Calculated properties

- monoclinic AgCu9 (No. 12): r²SCAN cell volume per atom 12.0 Å³ per atom
- monoclinic BeAl6P2As5 (No. 5), intermediate pair: r²SCAN (remark: doubtful) pair interaction energy E_int (negative values indicate attraction) -0.150 eV
- Sr5InGe2 (Fmmm), neutral Ge-on-In antisite, 32-atom cell: GGA-PBEsol electronic density of states near the Fermi level (within about 0.4 eV) 0.723 states/eV per atom
- tetragonal VRh (No. 123), Mo incorporated on the vanadium sublattice, substitution level 1/16: r²SCAN energy of substitution 0.46 eV
- beta-BiTaO4: HSE12s theoretical largest gap near EF 4.404 eV, theoretical HOMO-LUMO gap 4.404 eV; vs experiment: band gap 2.77 eV (powder, UV-visible diffuse reflectance)
- monoclinic ZrTiGeSi3 (No. 5), (100) surface plane, film 8.7 angstroms in thickness: WC (remark: doubtful: it includes the strain energy of another functional's geometry) surface energy σ 1.73 J/m²
- tetragonal VNi2Zn (No. 123), (110) surface plane, film 5.4 angstroms in thickness: GGA-PBEsol surface energy σ 2.44 J/m²
- V13Pd3 (Amm2), neutral Pd-on-V antisite (site 2 of 7), 32-atom cell, Pd-rich: GGA-PBEsol E_f -0.59 eV